Computed values

PBE0 run on InScN2 (P3m1) finished: calculated band gap = 3.18 eV
LDA run on tetragonal CuScAs2 (#129), on the lattice of YCuAs2 finished: calculated band gap = 0.00 eV
HSE06@PBE run on tetragonal GaBP2 (#115), +1% biaxial strain in the (001) plane finished: calculated band gap = 1.17 eV
LAK run on B3 AlSb finished: calculated band gap = 1.70 eV [expt.: band gap = 1.62 eV (cubic, 298 K)]
GLLB-SC run on cubic WZnBa2O6 (#225), at 8 GPa finished: calculated band gap = 4.93 eV
HSE06@PBE run on Ba2ZnTeO6 (Fm-3m) finished: calculated band gap = 2.45 eV [expt.: Ba2ZnTeO6 (12-layer polytype, R-3m): band gap = 3.52 eV (powder, UV-visible absorption)]
HSE06@PBE run on tetragonal SnS2 (#122) finished: calculated band gap = 2.78 eV [expt.: SnS2 (P-3m1): band gap = 2.28 eV (single crystal, XPS and inverse photoemission)]
optB88-vdW run on rhombohedral AlNi (#166) finished: calculated band gap = 0.00 eV [expt.: AlNi (CsCl structure, Pm-3m): band gap = 0 eV (metallic, no gap)]
GW (G0W0@LDA) run on K2S (Fm-3m), +2% uniaxial strain along [111] finished: calculated band gap = 4.09 eV
HSE06@PBE run on rhombohedral LuCsS2 (#166) finished: calculated band gap = 3.00 eV
rev-vdW-DF2 run on cubic SnPd2Lu (#225) finished: calculated band gap = 0.00 eV [expt.: band gap = 0 eV (BiF3 type, a metal, no gap)]
WC run on AlB2-type NbB2 (#191) finished: calculated band gap = 0.00 eV [expt.: band gap = 0 eV (AlB2 type, a metal, no gap)]